Computed values

[r2SCAN+D3(BJ)] TiLaNO2 (space group I212121): volume = 12.2 Å³/atom
[PBEsol+SOC] InAuLaGe2 (space group I-4m2): computed band gap = 0.00 eV
[r2SCAN+rVV10] PdB (space group Cmcm): volume = 10.3 Å³/atom
[RPA@r2SCAN] RhRu3 (space group Pm-3m): ΔH_mix from the Fm-3m end members Rh and Ru = -10.16 meV per atom
[rigid-ion Morse (force field)] ZnGeO3 (space group C2/m): volume = 10.6 Å³/atom
[PET-OMAD-S (machine-learned potential)] ordered In0.4Ga0.6Sb (space group R3m): bulk modulus = 45 GPa
[rVV10] SrMgAl4 (space group P6/mmm), +2% uniaxial strain along [11-20] (remark: doubtful: the k-mesh, or the interpolation on it, may be too coarse): volume = 22.7 Å³/atom
[r²SCAN] Au5Cu (space group P-3m1): product of resistivity and electron mean free path along the c direction = 10.19 10⁻¹⁶ Ω m²
[HSE12s] Mn2N (space group P63/mmc), ε_biax = +2.4% in the (0001) plane: volume = 9.1 Å³/atom
[r²SCAN] PbSnAlLiO6 (space group R3): conduction-band effective mass = 0.32 m_e
[GGA-PBEsol] Sr3PCl3 (space group Pm-3m): computed direct band gap = 1.468 eV
[HSE] HfTiZn2 (space group Fm-3m): computed band gap = 0.00 eV
[PET-OMat-S (machine-learned potential)] In5CuCa (space group P4/mmm): C44 = 12.82 GPa, ν_VRH = 0.326, isotropic aggregate VP = 2.931 km s⁻¹, polycrystalline transverse sound velocity = 1.490 km s⁻¹, Debye temperature ΘD from the average sound velocity = 170.8 K
[PET-MAD-S 1.6 (machine-learned potential)] Al2CuLiS4 (space group I-4) (remark: without LO-TO splitting): top zone-centre optical mode = 430 cm^-1
[GGA-PBEsol] La3O4At (space group P4/mmm): volume = 20.7 Å³/atom
[PET-OMAD-S (machine-learned potential)] PtV3N (space group Pm-3m): enthalpy of formation = -0.90 eV per atom
[SOGGA11] Sn3PbSe2S2 (space group Cmmm) (remark: doubtful: the cell and its end members may not have kept one structure): PbSn3Se4–PbSn3S4 mixing energy (Cmmm endmembers as reference) = 20.50 meV per atom
[RPA@r2SCAN] ZrSiO4 (space group I-4m2): enthalpy of formation = -3.06 eV per atom [experimental value: ZrSiO4 (zircon, I41/amd): formation enthalpy -2033.4 kJ/mol]
[r²SCAN] CoAu2Sr2O2S2 (space group I4/mmm): volume = 17.0 Å³/atom
[MACE-MPA-0 (machine-learned potential)] Hf4C3N (space group Cmmm): volume = 12.3 Å³/atom
[GGA-PBEsol] PdSrSiGe2 (space group Fmm2): volume = 19.5 Å³/atom
[GGA-PBEsol] AlCoMnTa (space group F-43m), at 1.5 GPa (remark: without LO-TO splitting): top zone-centre optical mode = 342 cm^-1
[GGA-PBEsol] Ba2PdAuP2 (space group P-6m2), at 2 GPa: lowest optical phonon frequency at Γ (imaginary shown as negative) = 65.21 cm^-1
[GW (G0W0 from r2SCAN)] Hg4PbS5 (space group Imm2): computed band gap = 1.36 eV
[HSEsol] CuAl (space group P6/mmm), +1.2% [1-100] uniaxial strain: volume = 14.8 Å³/atom [experimental value: unstrained CuAl (C2/m): volume 14.03 Å³/atom (diffraction)]
[HSE12+SOC] LaPt4Zn2 (space group I4/mmm): computed band gap = 0.00 eV
[LDA] NiIn2 (space group Fm-3m) (remark: without LO-TO splitting): top zone-centre optical mode = 191 cm^-1
[r²SCAN] Zn2LiNaK2Se4 (space group C222): enthalpy of formation = -1.15 eV per atom
[B3PW91] ZrBi2PbO6 (space group R3): computed direct band gap = 3.918 eV
[HSE12s] AlLaGe (space group I41md): volume = 23.4 Å³/atom [experimental value: volume 23.23 Å³/atom (diffraction)]
[HSE] GaGeSb (space group R-3m): volume = 27.0 Å³/atom
[r2SCANh] Hg3ZnSe4 (space group R3m), -1% biaxial strain in the (11-20) plane: volume = 27.3 Å³/atom